[GGA-PBE] monoclinic W₃TaMo₂B₂P₂ (space group No. 6): E_form = -0.29 eV/atom
[r2SCANh] B₂PN, 2D form: VBM depth below vacuum = 5.33 eV
[GGA-PBE] hexagonal HfZr(112̄0) surface (space group No. 187), 6.4 Å film (remark: doubtful): electronic DOS in a window of about ±0.2 eV centered on the Fermi energy = 1.113 states/eV per atom
[HSE06@PBE] monoclinic Ge₂SSe (space group No. 11): theoretical minimum direct band gap = 1.607 eV; vs expt.: Ge2SSe (alloy, Pnma): smallest direct gap = 1.38 eV (polarised absorption and photoreflectance)
[GGA-PBEsol] δ′-niobium mononitride(101̄0) surface, 10.3 Å film: electronic DOS in a window of about ±0.2 eV centered on the Fermi energy = 0.532 states/eV per atom
[GGA-PBEsol] orthorhombic CdMnZnTe₃ (space group No. 44): cell volume per atom = 30.5 Å3/atom
[PW91] ullmannite-type PdSbSe, Br-on-Se substitution (Br_Se), 1 in 8 (remark: doubtful: it includes the strain energy of another functional's geometry): ΔE_sub = 0.07 eV
[GGA-PBEsol] TaNbMoCo9 (space group R3m): density = 10.97 g/cm^3, average nearest-neighbor distance ⟨dNN⟩ = 2.448 angstrom, unit-cell parameter a = 5.066 angstrom, c-axis lattice parameter = 18.39 angstrom, mean interatomic distance between tantalum and its 12 nearest neighbouring atoms = 2.546 angstrom, mean interatomic distance between niobium and its 12 nearest neighbouring atoms = 2.542 angstrom
[PW91] monoclinic Sc₄InAl₂GaN₈ (space group No. 10): theoretical Eg = 0.89 eV
[GGA-PBE] w-BN (space group P63mc), C substituting for N, 1 in 36: unit-cell parameter a = 2.557 angstrom, c-axis lattice parameter = 4.233 angstrom, average distance from the dopant site to its 4 nearest neighbors = 1.583 angstrom, change in average atomic volume = 0.397 %
[GGA-PBEsol] orthorhombic FeNiF₄ (space group No. 65): electronic DOS in a window of about ±0.2 eV centered on the Fermi energy = 0.627 states/eV per atom, near-EF spin polarization = -100 %, maximum local spin moment = 3.703 μB, G_VRH = 32.93 GPa, VRH Young's modulus = 90.16 GPa
[GGA-PBEsol] Sr2PdO3, (001) film, about 13 Å thick, with Pb for the outermost Sr (remark: doubtful): WF = 3.78 eV